Computed values

Formula & Symmetry & Case & Theory & Remark & Theoretical band gap [eV] & experiment \\
\hline
PtPdW & No. 63 & (100)-plane biaxial strain: +1.2% & r²SCAN & - & 0.0 & - \\
tetragonal Mg$_2$NaAlTe$_4$ & I-42m, #121 & - & DD-PBE0 & - & 3.4 & - \\
scheelite-type lutetium orthovanadate & No. 88 & - & optB88-vdW & - & 2.6 & LuVO4 (I41/amd): band gap = 3.79 eV (normal-incidence reflectance maximum) \\
RuLaBa$_{2}$O$_{6}$ & No. 148 & (0001)-plane biaxial strain: +0.75% & HSE06 & not the ground state & 2.2 & - \\
AlZrSe & No. 129 & same cell size and shape as ZrGaSe & HSE06 & - & 0.0 & - \\
Cd$_{3}$STe$_{2}$ & No. 44 & - & HSE06 & - & 1.4 & - \\
CuLi & Pm-3m & - & HSE12s+SOC & - & 0.0 & - \\
B11 TiAg & - & - & HSE06 & - & 0.0 & - \\
MgMn3STe3 & Amm2 & - & PBEsol0 & not the ground state & 2.3 & - \\
BaNa$_{4}$As$_{2}$ & No. 166 & - & r²SCAN & - & 1.1 & - \\
Y3ZnGa3Ge2 & P-62m & - & HSE12 & - & 0.0 & - \\
Ca$_{4}$N$_{2}$ClI & No. 166 & (11$\bar{2}$0)-plane biaxial strain: -2.4% & GAM & - & 2.2 & - \\
AuCoPd$_{2}$ & No. 123 & - & optB86b-vdW & - & 0.0 & - \\
Zn$_{3}$MgTe$_{4}$ & No. 215 & (110)-plane biaxial strain: -1.5% & r²SCAN & - & 1.9 & unstrained Zn3MgTe4 (alloy, F-43m): band gap = 2.4 eV (UV-vis-NIR transmittance) \\
tetragonal AgCsCl$_{2}$ & - & - & LDA & - & 2.2 & AgCsCl2 (Cmcm): optical gap = 4.38 eV (powder, indirect, microcrystals grown with NaCl additive (Na/Ag = 0.5), Tauc plot) \\
magnesium selenide & No. 11 & at a pressure of 1.5 GPa & r²SCAN & - & 2.5 & MgSe (zinc blende, F-43m) at ambient pressure: band gap = 4.05 eV (300 K) \\
Mg2Cd3S4Se & Imm2 & +1.5% biaxial strain in the (001) plane & BLYP & - & 1.5 & - \\
Al$_{8}$CoFeCr$_{2}$ & No. 139 & - & PBEsol & not the ground state & 0.0 & - \\
Sr$_{4}$Ba$_{3}$O$_{7}$ & No. 71 & uniaxial strain ε = -2.4% along [001] & optB88-vdW & - & 2.5 & - \\
La$_{3}$Ca & No. 187 & same cell size and shape as CaY$_{3}$ & r²SCAN & - & 0.0 & - \\
aluminum sulfide & No. 12 & - & GLLB-SC & - & 4.3 & Al2S3 (wurtzite): band gap = 4.1 eV (298 K) \\
MnFrBr$_{3}$ & No. 194 & - & DD-PBE0 & not the ground state & 5.1 & - \\
tin dioxide & No. 1 & - & HSE06 & - & 4.1 & SnO2 (P42/mnm): band gap = 3.6 eV (n-type) \\
cesium niobate & No. 99 & - & vdW-DF-cx & - & 1.5 & - \\
Mg$_{4}$SrK & No. 216 & - & MS0 & - & 0.0 & - \\
Cd$_{3}$MgTe$_{4}$ & No. 25 & - & HSE06 & - & 1.9 & - \\
ScCsS$_{2}$ & No. 194 & - & r2SCANh & - & 2.7 & - \\
Ti2GeC MAX phase & P63/mmc & - & r²SCAN & - & 0.0 & band gap = 0 eV (a metal, no gap) \\
SnIn$_{4}$ & No. 12 & (001)-plane biaxial strain: -1.5% & AM05 & - & 0.0 & - \\
Ra2Cu4AsP3 & Amm2 & - & HISS & - & 0.0 & - \\
Si$_{5}$C$_{3}$Ge$_{2}$ & No. 119 & - & LDA & - & 0.0 & - \\
In$_{6}$As$_{5}$N & No. 157 & - & PBEsol+D3(BJ) & - & 0.0 & - \\